crystal, space group, case, theory, atomic volume [A^3/atom], observed
cubic Laves phase LuCo2, -, -, CHGNet 0.3.0 (machine-learned potential), 15, volume = 15.06 Å³/atom (diffraction)
AlO, F-43m, -, LDA, 11, -
Y3InN4, R-3m, -, PBE, 14, -
RuCuAl4, P4/mmm, +2% biaxial strain in the (001) plane, PBEsol, 17, -
Ga2PSb, R3m, -, PBEsol, 24, -
MgCu4O5, P63mc, -, PBEsol, 11, -
NiAuSn8, C222, -2.25% uniaxial strain along [010], PBEsol, 23, -
BiSbSe2I2, Pmn21, -, PET-OMat-S+D3(BJ) (machine-learned potential), 31, -
GaBN2, R3m, at 20 GPa, PBEsol, 8, -
Li2TaVO6, R-3, -, r2SCAN, 10, -
HfZrTi2Se8, P3m1, +1% biaxial strain in the (0001) plane, rev-vdW-DF2, 23, -
B2 MgY, -, -, PBEsol, 27, volume = 27.65 Å³/atom (diffraction)
cubic SrNbO3, -, -0.5% uniaxial strain along [110], LDA, 13, unstrained SrNbO3 (Pnma): volume = 13.07 Å³/atom (diffraction)
CaZn2PSb, P3m1, -, PBE, 23, -
BaTiO2S, Pm, -0.8% uniaxial strain along [010], SevenNet-0 (machine-learned potential), 18, -
Ga4N2PAs, Pm, +0.8% biaxial strain in the (010) plane, PET-OMat-S (machine-learned potential), 17, -